First-principles data

ScTi6Nb [No. 187] | DFT-PBEsol | unit cell dimension a: 5.883 Å | lattice parameter c: 4.670 Å | density: 5.043 g/cc | mean nearest-neighbour distance: 2.868 Å | smallest first-neighbour distance of scandium: 2.922 Å | largest Sc–ligand distance in the first coordination shell: 2.941 Å
O3-NaCrO2 [R-3m], -2% uniaxial strain along [1-100] | DFT-PBEsol (remark: not the ground state) | unit cell dimension a: 2.945 Å | lattice parameter c: 15.85 Å | density: 4.422 g/cc | mean nearest-neighbour distance: 2.076 Å | smallest first-neighbour distance of chromium: 1.989 Å | largest Cr–ligand distance in the first coordination shell: 2.006 Å [observed: unstrained NaCrO2 (R-3m): a = 2.975, c = 15.968 Å]
Hg2STe [P3m1], +0.5% biaxial strain in the (0001) plane | DFT-PBEsol | unit cell dimension a: 4.403 Å | lattice parameter c: 7.181 Å | density: 7.725 g/cc | mean nearest-neighbour distance: 2.623 Å | smallest first-neighbour distance of tellurium: 2.776 Å | largest Te–ligand distance in the first coordination shell: 2.821 Å
In2PAs [P3m1], P3m1 order with 17% unlike pairs | DFT-PBEsol | unit cell dimension a: 4.223 Å | lattice parameter c: 20.71 Å | density: 5.224 g/cc | mean nearest-neighbour distance: 2.573 Å
Fe3Co2 [No. 69], -1% biaxial strain parallel to (100) | DFT-PBEsol | unit cell dimension a: 2.821 Å | lattice constant b: 3.908 Å | lattice parameter c: 19.57 Å | density: 8.786 g/cc | mean nearest-neighbour distance: 2.402 Å | smallest first-neighbour distance of iron: 2.401 Å
NaLiNb2O6 [R3] | DFT-PBE | unit cell dimension a: 5.393 Å | lattice parameter c: 14.00 Å | density: 4.402 g/cc | mean nearest-neighbour distance: 1.960 Å | smallest first-neighbour distance of lithium: 2.182 Å | largest Li–ligand distance in the first coordination shell: 2.278 Å
V2InSe2O10 [No. 1] | PBE+U | unit cell dimension a: 5.561 Å | lattice constant b: 5.592 Å | lattice parameter c: 8.680 Å
NiAs-type NiBi, [0001] axis strained uniaxially by -1% | DFT-r2SCAN | unit cell dimension a: 4.138 Å | lattice parameter c: 5.179 Å | density: 11.58 g/cc | mean nearest-neighbour distance: 2.653 Å | smallest first-neighbour distance of nickel: 2.590 Å | largest Ni–ligand distance in the first coordination shell: 2.717 Å [observed: unstrained NiBi (NiAs type, P63/mmc): a = 4.072, c = 5.345 Å]